{"compound": "Zr2AlN", "space_group": "P63/mmc", "system": "O substituting for N, 1 in 8", "method": "DFT-PBE", "density of states within about 0.4 eV of the Fermi level [states/eV per atom]": 0.396}
{"compound": "CrTiP", "space_group": "P6̄2m, no. 189", "method": "DFT (LDA)", "density of states within about 0.4 eV of the Fermi level [states/eV per atom]": 0.563}
{"compound": "Mn₂CsP₂", "space_group": "I4/mmm, no. 139", "system": "neutral Mn vacancy, 25 atoms per supercell", "method": "DFT (LDA)", "density of states within about 0.4 eV of the Fermi level [states/eV per atom]": 0.776, "spin polarisation near the Fermi level [%]": -38.84, "net spin moment of the cell [μB]": 13.73, "largest spin moment on one atom [μB]": 1.566}
{"compound": "Ru2Co5Ge2Si2", "space_group": "P3m1", "method": "DFT-PBEsol", "density of states within about 0.4 eV of the Fermi level [states/eV per atom]": 1.032, "spin polarisation near the Fermi level [%]": -18.46, "largest spin moment on one atom [μB]": 1.295}
{"compound": "CuMg", "space_group": "Pm-3m", "method": "DFT-PBEsol", "density of states within about 0.4 eV of the Fermi level [states/eV per atom]": 0.291}
{"compound": "In4NSbAs2", "space_group": "P1", "method": "DFT-PBEsol", "density of states within about 0.4 eV of the Fermi level [states/eV per atom]": 0.212}
{"compound": "ordered Ge₀.₅SiSn₀.₅C", "space_group": "Cm, no. 8", "system": "B on the Si site, 1 of 10 replaced", "method": "r²SCAN+D3(BJ)-ATM", "density of states within about 0.4 eV of the Fermi level [states/eV per atom]": 0.172}
{"compound": "WNbTeS₃", "system": "sheet", "method": "DFT-PBE", "remark": "doubtful", "density of states within about 0.4 eV of the Fermi level [states/eV per atom]": 0.496}
{"compound": "WZrS₂Se₂", "space_group": "P3m1, no. 156", "system": "Cl on the S site (next to 3 Zr), 12.5% Cl substitution", "method": "GFN1-xTB (tight binding)", "remark": "doubtful: it relaxed to a cell whose proportions differ from the given one's by over 8%", "density of states within about 0.4 eV of the Fermi level [states/eV per atom]": 0.395}
{"compound": "Ta", "space_group": "Im3̄m, no. 229", "method": "WC", "density of states within about 0.4 eV of the Fermi level [states/eV per atom]": 1.313}
{"compound": "ordered W₀.₅Mo₀.₅N", "space_group": "P3m1, no. 156", "system": "neutral N vacancy (site 3 of 4), 32 atoms per supercell", "method": "DFT-PBE", "density of states within about 0.4 eV of the Fermi level [states/eV per atom]": 0.411}
{"compound": "In₆Au₄K", "space_group": "P6̄m2, no. 187", "system": "Cd on the In site (4-fold site), 8.33% Cd substitution", "method": "LAK", "density of states within about 0.4 eV of the Fermi level [states/eV per atom]": 0.335}
{"compound": "B2 AlRh", "space_group": "Pm-3m", "system": "Pt substituting for Rh, 25% Pt", "method": "DFT-PBEsol", "density of states within about 0.4 eV of the Fermi level [states/eV per atom]": 0.438}
{"compound": "Si₂CGe", "space_group": "P3m1, no. 156", "method": "PBE+rVV10L", "density of states within about 0.4 eV of the Fermi level [states/eV per atom]": 0.238}
{"compound": "C15 V₂Zr", "space_group": "Fd3̄m, no. 227", "system": "Ta on the Zr site, 1 of 8 replaced", "method": "DFT-r2SCAN", "remark": "doubtful", "density of states within about 0.4 eV of the Fermi level [states/eV per atom]": 1.684}
{"compound": "Bi₃Ga₂In", "space_group": "P3m1, no. 156", "system": "neutral In vacancy, 24 atoms per supercell", "method": "revPBE", "remark": "doubtful", "density of states within about 0.4 eV of the Fermi level [states/eV per atom]": 0.382}
{"compound": "TaHf5CN5", "space_group": "P3m1", "system": "neutral N vacancy (site 1 of 5), 36-atom cell", "method": "DFT-r2SCAN", "density of states within about 0.4 eV of the Fermi level [states/eV per atom]": 0.281}
{"compound": "PbTaS₂", "space_group": "P6₃/mmc, no. 194", "system": "O on the S site, 25% O substitution", "method": "DFT-PBE", "density of states within about 0.4 eV of the Fermi level [states/eV per atom]": 0.326}
{"compound": "Mo3ReS4Te4", "space_group": "Pm", "method": "DFT (LDA)", "density of states within about 0.4 eV of the Fermi level [states/eV per atom]": 0.248}
{"compound": "NiTiSi₂", "space_group": "P4/mmm, no. 123", "method": "DFT-PBE", "density of states within about 0.4 eV of the Fermi level [states/eV per atom]": 0.505}
{"compound": "ordered WGe₀.₈Si₁.₂", "space_group": "P1, no. 1", "system": "Zn on the Ge site (site 4 of 4), 1 of 8 replaced", "method": "DFT-PBEsol", "density of states within about 0.4 eV of the Fermi level [states/eV per atom]": 0.230}
{"compound": "Al₃CuPtTi", "space_group": "Amm2, no. 38", "system": "Zn on the Cu site, 16.7% Zn substitution", "method": "DFT-PBEsol", "density of states within about 0.4 eV of the Fermi level [states/eV per atom]": 0.486}
{"compound": "stannite-type FeCu₂GeS₄", "method": "DFT-r2SCAN", "density of states within about 0.4 eV of the Fermi level [states/eV per atom]": 0.123, "spin polarisation near the Fermi level [%]": -41.61, "largest spin moment on one atom [μB]": 3.260, "experimental value": "ordered moment 3.5 μB (for Fe, 4.2 K, powder neutron diffraction)"}
{"compound": "HfZrCN", "space_group": "P4/mmm", "method": "DFT-r2SCAN", "density of states within about 0.4 eV of the Fermi level [states/eV per atom]": 0.213}
{"compound": "fcc Ti", "system": "neutral H interstitial, 27 atoms per supercell", "method": "DFT (LDA)", "density of states within about 0.4 eV of the Fermi level [states/eV per atom]": 1.567}
{"compound": "AuCoSi₂", "space_group": "Pmn2₁, no. 31", "system": "Cu on the Au site, 25% Cu substitution", "method": "TPSS", "remark": "doubtful: the average over energy may be far from the value at the Fermi level itself, and can even change the other way", "density of states within about 0.4 eV of the Fermi level [states/eV per atom]": 0.315}
{"compound": "Pb₃Ba", "space_group": "R3̄m, no. 166", "method": "DFT-PBE", "density of states within about 0.4 eV of the Fermi level [states/eV per atom]": 0.468}
{"compound": "Hf3ZrTi4Si8", "space_group": "Pm", "method": "DFT-r2SCAN", "density of states within about 0.4 eV of the Fermi level [states/eV per atom]": 0.326}
{"compound": "Sn₄TaS₁₀", "space_group": "P3̄m1, no. 164", "system": "neutral Sn vacancy (site 2 of 2), 45 atoms per supercell", "method": "rVV10", "density of states within about 0.4 eV of the Fermi level [states/eV per atom]": 0.432}
{"compound": "ordered PtS₀.₅SeTe₀.₅", "space_group": "Pm, no. 6", "system": "Bi on the Se site (site 1 of 2), 25% Bi substitution", "method": "optB88-vdW", "density of states within about 0.4 eV of the Fermi level [states/eV per atom]": 0.285}
{"compound": "Ni4AuCuSn2", "space_group": "R-3m", "system": "Co substituting for Ni (next to 3 Au, 1 Cu, 6 Ni and 4 Sn), 6.25% Co", "method": "DFT-PBEsol", "density of states within about 0.4 eV of the Fermi level [states/eV per atom]": 0.589}
{"compound": "ordered TiSi₀.₇₅Ge₀.₂₅", "space_group": "P2/m, no. 10", "system": "neutral Ti on the Si site (site 2 of 3), 32 atoms per supercell", "method": "DFT-PBEsol", "density of states within about 0.4 eV of the Fermi level [states/eV per atom]": 0.688}